[r2SCAN+D3(BJ)] Nb2CSe2 (space group P-3m1, No. 164): density of states within about 0.2 eV of the Fermi level = 0.210 states/eV per atom
[r2SCAN] Zr6RuC (space group P-1, No. 2), constrained to the Zr6RuO lattice: density of states within about 0.2 eV of the Fermi level = 0.671 states/eV per atom
[PBEsol] AuPb (space group P21/m, No. 11): density of states within about 0.2 eV of the Fermi level = 0.410 states/eV per atom, mean Fermi velocity = 9.665 10⁵ m/s
[LDA] MnPt3 (space group P4/mmm, No. 123) (remark: not the ground state): density of states within about 0.2 eV of the Fermi level = 1.244 states/eV per atom, mean Fermi velocity = 3.721 10⁵ m/s, spin polarisation near the Fermi level = 32.14 %, largest spin moment on one atom = 3.315 μB [measured: MnPt3 (Pm-3m): ordered moment 3.6 μB (for Mn, 77 K, neutron diffraction with magnetization)]
[PBEsol] PdPtSi2 (space group P4mm, No. 99), [100] axis strained by +1%, remaining dimensions unchanged: density of states within about 0.2 eV of the Fermi level = 0.191 states/eV per atom, mean Fermi velocity = 7.316 10⁵ m/s, energy relative to the unstrained cell = 1.026 meV/atom, uniaxial stress, positive in tension = 2.249 GPa
[PBEsol] Nb2TiGeC4 (space group P3m1, No. 156), constrained to the Nb2TiSiC4 lattice: density of states within about 0.2 eV of the Fermi level = 0.419 states/eV per atom
[HSE06] Ga5NAs3Sb (space group R3m, No. 160): density of states within about 0.2 eV of the Fermi level = 0.059 states/eV per atom
[r2SCAN] LaCuP (space group P63/mmc, No. 194), constrained to the LaPdP lattice: density of states within about 0.2 eV of the Fermi level = 0.866 states/eV per atom, shear modulus (Hill average) = 42.64 GPa, Young's modulus (Hill average) = 107.5 GPa, elastic constant C11 = 132.6 GPa, elastic constant C12 = 28.42 GPa, elastic constant C13 = 62.53 GPa
[HSE06] CoPdSi4 (space group R-3m, No. 166): density of states within about 0.2 eV of the Fermi level = 0.139 states/eV per atom
[HSE12s+SOC] Sr2ZrPt3Sb4 (space group P-4m2), +1.2% biaxial strain in the (001) plane: density of states within about 0.2 eV of the Fermi level = 0.343 states/eV per atom
[r2SCAN] Au4CuZnGa2 (space group P4/mmm, No. 123): density of states within about 0.2 eV of the Fermi level = 0.267 states/eV per atom
[WC] Sr2Au6Ge (space group Fm-3m, No. 225): density of states within about 0.2 eV of the Fermi level = 0.326 states/eV per atom
[LAK] CrB2 (space group R-3m, No. 166), ε_biax = -1.2% in the (10-10) plane: density of states within about 0.2 eV of the Fermi level = 0.340 states/eV per atom
[HSE06] TlInSe (space group C2/m, No. 12), ε_biax = +1.5% in the (001) plane: density of states within about 0.2 eV of the Fermi level = 0.120 states/eV per atom
[mBEEF] TiNb2 (space group Cmcm, No. 63), ε_biax = +2% in the (100) plane: density of states within about 0.2 eV of the Fermi level = 1.508 states/eV per atom
[r2SCAN+rVV10] WMo2Ni2 (space group I4mm, No. 107), -2.4% uniaxial strain parallel to [001]: density of states within about 0.2 eV of the Fermi level = 0.303 states/eV per atom
[PBEsol] Mn3Ru3Pt2Ni2 (space group P4mm, No. 99), constrained to the Mn3Fe3Pt2Ni2 lattice: density of states within about 0.2 eV of the Fermi level = 1.159 states/eV per atom, spin polarisation near the Fermi level = -8.78 %, largest spin moment on one atom = 3.300 μB
[r2SCAN] TlCuO2 (space group P63/mmc, No. 194) (remark: doubtful: the average over energy may be far from the value at the Fermi level itself, and can even change the other way): density of states within about 0.2 eV of the Fermi level = 0.494 states/eV per atom
[r2SCAN] InSb (space group C2/m, No. 12): density of states within about 0.2 eV of the Fermi level = 0.500 states/eV per atom, mean Fermi velocity = 11.92 10⁵ m/s
[HSE06] In2Ga2PSb3 (space group R-3m, No. 166) (remark: doubtful): density of states within about 0.2 eV of the Fermi level = 0.405 states/eV per atom
[r2SCAN] Mn4Ga (space group I4/m, No. 87): density of states within about 0.2 eV of the Fermi level = 1.258 states/eV per atom
[r2SCAN] Zr5TaSi4 (space group P4/m), +2.4% biaxial strain in the (001) plane: density of states within about 0.2 eV of the Fermi level = 0.615 states/eV per atom, energy relative to the unstrained cell = 17.78 meV/atom, mean in-plane stress, positive in tension = 6.062 GPa
[WC] Sc4ZrN5 (space group I4/m, No. 87): density of states within about 0.2 eV of the Fermi level = 0.145 states/eV per atom
[PBEsol] Sr2AgAuBi2 (space group P-4m2), -1% uniaxial strain along [100]: density of states within about 0.2 eV of the Fermi level = 0.092 states/eV per atom, energy relative to the unstrained cell = 0.499 meV/atom, uniaxial stress, positive in tension = -0.543 GPa
[r2SCAN-L] CoNi3Ge2 (space group P4mm), +2.4% biaxial strain in the (001) plane: density of states within about 0.2 eV of the Fermi level = 0.765 states/eV per atom, energy relative to the unstrained cell = 9.740 meV/atom, mean in-plane stress, positive in tension = 5.335 GPa
[r2SCAN+D3(BJ)] NbS2 (space group R-3m, No. 166), -1% uniaxial strain parallel to [11-20]: density of states within about 0.2 eV of the Fermi level = 0.597 states/eV per atom, mean Fermi velocity = 4.456 10⁵ m/s, energy relative to the unstrained cell = 0.852 meV/atom, uniaxial stress, positive in tension = -1.423 GPa
[r2SCAN] TiV2NiSi2 (space group R-3m, No. 166), ε_biax = -1.5% in the (0001) plane (remark: doubtful: the average over energy may be far from the value at the Fermi level itself, and can even change the other way): density of states within about 0.2 eV of the Fermi level = 0.806 states/eV per atom
[HSE06] Sr2CuH6 (space group P-3m1, No. 164): density of states within about 0.2 eV of the Fermi level = 0.148 states/eV per atom
[TM] Mg2RuAl (space group P63/mmc): density of states within about 0.2 eV of the Fermi level = 0.495 states/eV per atom
[PBEsol] Co3Zn2 (space group P4/mmm, No. 123) (remark: doubtful): density of states within about 0.2 eV of the Fermi level = 1.393 states/eV per atom, spin polarisation near the Fermi level = -73.67 %
[LDA] Mo4IrCoSi2 (space group P-4m2, No. 115): density of states within about 0.2 eV of the Fermi level = 0.813 states/eV per atom, spin polarisation near the Fermi level = 14.67 %, largest spin moment on one atom = 0.475 μB, magnetocrystalline anisotropy (positive for an easy axis) = 0.039 meV/atom, magnetocrystalline anisotropy per volume (positive for an easy axis) = 0.466 MJ/m³, orbital moment of the most magnetic element = 0.010 μB
[PBEsol] HfV3Mo2Ge4 (space group Amm2, No. 38): density of states within about 0.2 eV of the Fermi level = 0.836 states/eV per atom